First-principles data

stannite CZTS
functional: HSEsol
calculated bandgap: 1.09 eV

monoclinic Cd2V2O7 (cadmium pyrovanadate) in C2/m
functional: PBEsol
formation energy: -1.99 eV/atom

trigonal CdHgZn2Se4 in P3m1, (11-20)-plane biaxial strain: -1%
functional: PBE
remark: doubtful: the gap is so narrow that the bands may be crossed or inverted
calculated smallest valence-to-conduction band gap at the same k-point: 0.075 eV

orthorhombic Ta2NbTiSi4 in Pmm2
functional: LAK
calculated bandgap: 0.00 eV

tetragonal InBN2 in P-4m2
functional: PBE
crystallographic density Dx: 6.256 g cm⁻³
nearest-neighbor distance averaged over all atoms: 1.793 Å
lattice parameter a: 2.946 Å
unit-cell parameter c: 4.700 Å
average of the 4 shortest interatomic distances from the B site: 1.679 Å

tetragonal Fe2CoAl in P4/mmm
functional: PET-OMat-S (machine-learned potential)
cell volume per atom: 11.9 Å³ per atom

GeSiO4 in P2/c
functional: PBE
electron effective mass m*: 0.31 mₑ

hexagonal Co2Si (dicobalt silicide) in P63/mmc
functional: PBEsol
cell volume per atom: 10.3 Å³ per atom
observed: Co2Si (Pnma): volume = 10.89 Å³/atom (diffraction)